DFT results

AlMg5Pd (space group P4/mmm)
functional: PBEsol
formation energy: -0.21 eV/atom

Heusler Fe2SiTi
functional: HSE06
formation energy: -0.32 eV/atom

Ca4Au4AsP3 (space group Fmm2)
functional: AM05
formation energy: -0.87 eV/atom

As2GaIn3PSb (space group Cm)
functional: PBEsol
formation energy: -0.15 eV/atom

CdPbBi2 (space group I-42d)
functional: r2SCAN
formation energy: 0.09 eV/atom

BeHg3S4 (space group I-42m)
functional: MACE-MPA-0 (machine-learned potential)
formation energy: -0.34 eV/atom

MnNbTa (space group Imma)
functional: HSE06
remark: doubtful
formation energy: 0.27 eV/atom

Al2In2S3Te3 (space group Cm)
functional: r²SCAN+D3(BJ)
formation energy: -0.65 eV/atom

Ag4Te4Ti (space group I-42m)
functional: optB88-vdW
formation energy: -0.22 eV/atom

MgMn2O7Zn4 (space group R3m)
functional: r2SCAN
remark: not the ground state
formation energy: -1.85 eV/atom

glaserite-type Cs3Mo2NaO8
functional: r2SCAN
formation energy: -2.28 eV/atom
lab value: formation enthalpy -3000 kJ/mol for Cs3Mo2NaO8 (glaserite type, powder, 298.15 K, solution calorimetry in 2 M HNO3)

CuInSc (space group P63/mmc)
functional: vdW-DF-C09
formation energy: -0.34 eV/atom

RuCuZnSn (space group F-43m)
functional: RPA@r²SCAN
formation energy: -0.02 eV/atom

BaSi2SnZn (space group I-4m2)
functional: r²SCAN+SOC
formation energy: -0.16 eV/atom

Zr4Ti2O3 (space group C2/m)
functional: PBEsol
formation energy: -1.81 eV/atom

Ga4P4SZn (space group R3m)
functional: HSE06
formation energy: -0.60 eV/atom